When monoclinic ordered Zr0.5Ti0.5Se2 (P2/m, No. 10) is calculated with HSE06+D3, the magnetization M is 0.00 μB/atom.

We ran r2SCAN+U on orthorhombic Na2MnCl4 (Pbam, No. 55) (remark: the magnetic order is undecided) and found that its maximum local magnetic moment is 4.49 μ_B, its magnetisation μ0M is 0.00 T and its energy of the lowest non-ferromagnetic order relative to the ferromagnetic state is 0.0 meV per magnetic atom.

We ran HSEsol on hexagonal NaAcS2 (P6_3/mmc, No. 194) and found that its enthalpy of formation is -1.98 eV atom⁻¹.

We ran PBE on cubic Cr3Re (Pm-3n, No. 223) and found that its crystal density is 11.20 g cm⁻³, its decomposition energy ΔEd (compound minus competing phases) is 53 meV/atom, its cohesive energy is 5.00 eV atom⁻¹ and its DOS at the Fermi level is 1.15 per eV per atom.

We ran r2SCAN+U on rhombohedral vanadium monoxide (VO) (R3m, No. 160) and found that its volume per atom is 10.2 Å^3/atom. Measurements on VO (Fm-3m) find a volume of 8.57 Å³/atom (diffraction).

When rhombohedral LuAgZnTe3 (R3m, No. 160) is calculated with r2SCAN+rVV10, the enthalpy of formation is -0.81 eV atom⁻¹.

When orthorhombic Ho5Tl3 (Pnma, No. 62) is calculated with r2SCAN, the volume per atom is 28.3 Å^3/atom.

We ran a learned potential, at 300 K with vibrations, on a structure that the potential relaxed and DFT didn't on monoclinic MgGe2F6 (P2_1/c, No. 14) and found that its volume at 300 K from a machine-learned potential including vibrational effects is 18.65 Å^3/atom.

We ran r2SCAN on orthorhombic potassium metaarsenate (KAsO3) (Pbcn, No. 60) (gap: G0W0, wavelength: 589, thickness: 500) and found that its theoretical Kane energy at the minimum direct band gap is 0.03 eV.

When ZnCrWO7 (P21) is calculated with r2SCAN, the bulk modulus B0 is 23 GPa.

We ran r2SCAN on hexagonal lanthanum platinum bismuthide (LaPtBi) (P6_3mc, No. 186) and found that its crystal density is 11.30 g cm⁻³, its decomposition energy ΔEd (compound minus competing phases) is 82 meV/atom, its cohesive energy is 5.05 eV atom⁻¹ and its DOS at the Fermi level is 0.13 per eV per atom.

We ran PBEsol+DMFT at 600 K on tetragonal MnZnSi2As4 (I-4, No. 82) (double counting: following, kelvin: 600) and found that its share of the density of states projected onto magnetic ions at the poorer edge of that gap is 5 %.